Calculated properties

Within HSE06, tetragonal Nb2Co2GaBi (space group I-42d, tetragonal) is found to have a single-crystal elastic constant C13 of 100.5 GPa, a single-crystal elastic constant C33 of 307.3 GPa, a single-crystal elastic constant C44 of 76.06 GPa, a Poisson's ratio from the Hill-averaged bulk and shear moduli of 0.283, a polycrystalline P-wave velocity of 5.456 km s⁻¹ and a polycrystalline shear wave velocity of 3.002 km s⁻¹. Within HSE06, TaMo2N3 (space group R32) is found to have a single-crystal elastic constant C33 of 797.6 GPa, a single-crystal elastic constant C44 of 175.5 GPa, a Poisson's ratio from the Hill-averaged bulk and shear moduli of 0.268, a polycrystalline P-wave velocity of 7.658 km s⁻¹, a polycrystalline shear wave velocity of 4.309 km s⁻¹ and a Debye temperature from elastic constants of 659.4 K. Within mTASK, fcc aluminum (+3.38% shear strain between [001] and [110]) is found to have a density of states N(E) averaged over approximately EF ± 0.2 eV of 0.286 states/eV per atom and an average electron speed at the Fermi level of 17.02 10⁵ m/s. CaMnSb2 (space group P4/nmm) (-1.5% biaxial strain in the (001) plane) was studied in r2SCAN, where its magnetization M equals 0.0 μB/atom. Within WC, tetragonal MnPt6In (space group P4/mmm, tetragonal) is found to have a density of states N(E) averaged over approximately EF ± 0.2 eV of 0.771 states/eV per atom, a spin polarization around the Fermi energy of 14.66 % and a maximum local spin moment of 3.527 Bohr magnetons. cubic BaCaSc4O8 (space group F-43m, cubic) was studied in G0W0+BSE, where its EB of the lowest-lying direct exciton equals 0.986 eV, its photon energy of the first optically allowed exciton resonance equals 5.419 eV and its real part of the complex refractive index at 589 nm with excitonic effects equals 1.971. Cd3BeSSe3 (space group P3m1) was studied in PBEsol, where its enthalpy of formation equals -0.5 eV per atom. Within BEEF-vdW, tetragonal TiPt7 (space group I4/mmm, tetragonal) (+0.5% biaxial strain in the (001) plane) is found to have a theoretical Eg of 0.0 eV. tetragonal PtPd2Cu9 (space group P4/mmm, tetragonal) (-3% uniaxial strain along [100], other dimensions held) was studied in PET-OMat-S (machine-learned potential), where its strain energy equals 7.599 meV/atom and its longitudinal stress in uniaxial tension (+) or compression (−) equals -6.370 GPa. Within LDA, orthorhombic CdCoF5 (space group Immm, orthorhombic) (spins alternating (110) planes) (remark: doubtful: it includes the strain energy of another functional's geometry) is found to have a relative energy (reference: run with ferromagnetic initial moments) of -92.25 meV per Co atom. tetragonal Cs2KMoBrCl5 (space group I4mm, tetragonal) was studied in r2SCAN, where its theoretical Eg equals 2.4 eV. HgSnGePAs (space group Pm) was studied in optB86b-vdW, where its density of states N(E) averaged over approximately EF ± 0.2 eV equals 0.081 states/eV per atom. trigonal ordered Al0.5Ga0.5N (space group P3m1, trigonal) (P3m1 order with 25% unlike pairs) was studied in r²SCAN0, where its theoretical Eg equals 5.1 eV. Within PBEsol, orthorhombic RbAsS3 (space group Immm, orthorhombic) is found to have a theoretical Eg of 1.0 eV. Within PET-OMat-S (machine-learned potential), NaMg2AlSe4 (space group I-42m) is found to have an enthalpy of formation of -1.1 eV per atom. Within r²SCAN+D3(BJ), triclinic MgSb4O8 (space group P-1, triclinic) (on the lattice of MgBi4O8) is found to have a reciprocal of the direction-averaged inverse hole effective mass of 1.471 m_e. Within SevenNet-0 (machine-learned potential), rhombohedral CrNiCo4Al2 (space group R-3m, rhombohedral) (remark: without LO-TO splitting) is found to have a highest Γ-point phonon frequency of 333 cm-1. Experiment gives FeB4 (Pnnm) a band gap of 0 eV (a metal, no gap). Within r2SCAN, orthorhombic iron tetraboride (space group Pnnm, orthorhombic) is found to have a theoretical Eg of 0.0 eV. Within r2SCAN, monoclinic In3GaNPAs2 (space group Cm, monoclinic) is found to have a cell volume per atom of 23 Å3/atom. Within r²SCAN+D3(BJ), monoclinic bismuth diselenide (space group C2/m, monoclinic) (-1.2% uniaxial strain along [010]) is found to have a reciprocal of the direction-averaged inverse hole effective mass of 0.245 m_e, a strain energy of 0.778 meV/atom and a longitudinal stress in uniaxial tension (+) or compression (−) of -0.718 GPa. Within PBEsol, tetragonal MoRh6Ga (space group P4/mmm, tetragonal) is found to have a cell volume per atom of 14 Å3/atom. Within PBEsol, monoclinic Sc2ZnSnN4 (space group Pm, monoclinic) (remark: doubtful) is found to have a one-third of the trace of the high-frequency dielectric tensor of 7.283 and a static refractive index n(0) averaged over directions of 2.699. trigonal Ba2SrAl2SnSe9 (space group P-3m1, trigonal) was studied in HSE06, where its density of states N(E) averaged over approximately EF ± 0.4 eV equals 0.453 states/eV per atom. Experimentally, unstrained Ti (P63/mmc) has a volume of 17.64 Å³/atom (diffraction). hexagonal titanium (space group P6/mmm, hexagonal) (-0.5% uniaxial strain along [0001]) was studied in HSE12s, where its cell volume per atom equals 17 Å3/atom.